DFT results

LaTaO4 (Cmc21) (-3% biaxial strain in the (100) plane) was studied in DFT-HSE06 (remark: without LO-TO splitting), where its highest Γ-point phonon frequency equals 870 cm-1. In experiments on unstrained LaTaO4 (P21/c), the highest zone-centre phonon is 832 cm⁻¹ (polycrystal, 97.5% dense, infrared reflectivity fit).
monoclinic Nb2TaMo3 (P2/m) was studied in DFT-PBEsol (remark: without LO-TO splitting), where its highest Γ-point phonon frequency equals 245 cm-1.
trigonal GeSi2C2Sn (P3m1) was studied in DFT-PBEsol (remark: without LO-TO splitting), where its highest Γ-point phonon frequency equals 754 cm-1.
Within DFT-r2SCAN, CdCN2 (R-3m) (+2.4% shear strain between [11-20] and [1-100]) (remark: without LO-TO splitting) is found to have a highest Γ-point phonon frequency of 2043 cm-1.